Crystal; Space group; Functional; Remark; Energy of formation [eV per atom]; observed
rhombohedral double perovskite Ba2BiSbO6; -; mBEEF; -; -2.3; -
MgCoNi2C; P4/mmm, #123; DFT (PBEsol); -; -0.2; -
Ag3TaSe2Te2; Cmm2; DFT (PBEsol); -; -0.3; -
CrZrAs2; P-3m1; r2SCAN+rVV10; -; -0.9; -
Pb2CaSbBr2Cl; P4/mmm; DFT (PBEsol); -; -1.0; -
MgZnAl; Imma, #74; r2SCAN+SOC; -; -0.1; -
Cu3In; Pm-3m, #221; r2SCAN+rVV10; -; 0.0; -
CaGa2Al2; P4/nmm; DFT (PBEsol); -; -0.3; -
Sr2NbSnO6; I4/m; SOGGA; -; -2.5; -
LaLuAg2O2; Imma; MS1; -; -2.1; -
Zr3S3SeTe2; P31m, #157; rVV10; -; -1.3; -
L12 Pt3Cd; -; RPA@r2SCAN; -; -0.2; -
In2Ga4AsP3BiSb; C2, #5; hybrid DFT (HSE06); -; -0.3; -
TiPt2; Immm, #71; PET-MAD-S 1.6 (machine-learned potential); -; -1.0; -
KYIn2I3Cl3; P1, #1; DFT (LDA); doubtful: it relaxed to a cell whose proportions differ from the given one's by over 8%; -1.5; -
Ti3TaIn2; P4/mmm, #123; SCAN+rVV10; -; -0.3; -
CsTlHfF6; P312, #149; rSCAN; doubtful: it includes the strain energy of another functional's geometry; -3.4; -
Ca4Mg2SSe5; C2/m, #12; DFT (r2SCAN); -; -2.0; -
Sr2LuPO6; Fm-3m; MS0; -; -3.0; -
TaTi3C2N2; P4/mmm, #123; hybrid DFT (HSE06); doubtful: it includes the strain energy of another functional's geometry; -1.4; -
TaNbBi2; Pmm2, #25; WC; doubtful: it includes the strain energy of another functional's geometry; 0.4; -
B2 RhGa; Pm-3m, #221; DFT (LDA); -; -0.7; formation enthalpy = -146 kJ/mol (give or take 0.024, by direct synthesis calorimetry)
NiRh3Al8; Pm-3m, #221; DFT (PBEsol); -; -0.6; -
InGa2Al2Sb5; R3m, #160; DFT (PBEsol); -; -0.1; -
ZrAgGa2; P4/mmm, #123; DFT (r2SCAN); -; -0.4; -
Ti5Si; Cmmm, #65; r2SCAN+SOC; -; -0.3; -
InAl4N5; R-3m, #166; DFT (r2SCAN); -; -1.1; -
PbHgS2; P-3m1; revTPSS; doubtful: it includes the strain energy of another functional's geometry; -0.2; -
ZrSn2S6; C2/m, #12; MACE-MPA-0 (machine-learned potential); doubtful: it includes the strain energy of another functional's geometry; -0.7; -
α-Ti3C2Si; -; SevenNet-0 (machine-learned potential); -; -0.9; -
BiSb3O2Se4; Cm, #8; r2SCAN+D3(BJ)-ATM; doubtful: it includes the strain energy of another functional's geometry; -0.6; -
Zr4Se7S; Cm, #8; DFT (r2SCAN); doubtful: it includes the strain energy of another functional's geometry; -1.6; -